Computed values

At the MACE-MPA-0+D3(BJ) (machine-learned potential) level, rutile HfO$_2$ shows a volume of 13 Å³ per atom. In the lab, HfO2 (P21/c) shows a volume of 11.53 Å³/atom (diffraction).
According to Tersoff (force field), zinc-blende GaN (at 8 GPa) has a volume of 11 Å³ per atom. As measured, GaN (P63mc) at ambient pressure has a volume of 11.52 Å³/atom (diffraction).
At the PBE+D3 level, Na2CO3 (C2/m) shows a volume of 12 Å³ per atom. Experimentally, Na2CO3 (C2/m) has a volume of 11.56 Å³/atom (295 K, diffraction).
According to PET-OMAD-S+D3(BJ) (machine-learned potential), gamma-KNO$_3$ (+2% uniaxial strain along [1-100]) has a volume of 14 Å³ per atom. Experimentally, unstrained KNO3 (R3m) has a volume of 15.04 Å³/atom (123 K, diffraction).
At the MACE-MPA-0 (machine-learned potential) level, Fe2Co2PtNi (Amm2) (-2% biaxial strain in the (001) plane) shows a volume of 12 Å³ per atom.
At the WC level, Si$_3$Ge$_2$Sn (No. 156) (+0.5% biaxial strain in the (0001) plane) shows a volume of 23 Å³ per atom.
According to PET-OMAD-S (machine-learned potential), ordered Ge$_{0.5}$Si$_{2.5}$N$_4$ (No. 166) (at 12 GPa) has a volume of 8 Å³ per atom.
According to r2SCAN+rVV10, rorisite (CaFCl) has a volume of 17 Å³ per atom. Experimentally, it has a volume of 17.23 Å³/atom (diffraction).
According to optB88-vdW, cubic ReO3 (Pm-3m) (at 15 GPa) has a volume of 13 Å³ per atom. When ReO3 (Pm-3m) at ambient pressure is measured, the volume is 13.02 Å³/atom (diffraction).
According to PET-OMat-S (machine-learned potential), PtFe (R-3m) has a volume of 14 Å³ per atom. In experiments on PtFe (P4/mmm), the volume is 13.80 Å³/atom (diffraction).
According to LDA, Y$_2$Si$_3$O$_9$ (No. 193) has a volume of 13 Å³ per atom.
At the Tersoff (force field) level, ordered Si$_{0.5}$Ge$_{0.5}$ (No. 166) (+2% biaxial strain in the (10-10) plane) shows a volume of 22 Å³ per atom.
At the PET-OMAD-S (machine-learned potential) level, ordered Sn$_{0.25}$Si$_{0.75}$ (No. 164) shows a volume of 23 Å³ per atom.
According to MACE-MPA-0 (machine-learned potential), the nickel sulfide NiS (No. 225) has a volume of 13 Å³ per atom. In experiments on NiS (R3m), the volume is 14.02 Å³/atom (diffraction).
At the PBE level, InGaN2 (P-4m2) (+3% uniaxial strain along [110]) shows a volume of 14 Å³ per atom.
At the CHGNet 0.3.0+D3(BJ) (machine-learned potential) level, the hafnium tin oxide HfSnO$_4$ (No. 65) shows a volume of 12 Å³ per atom.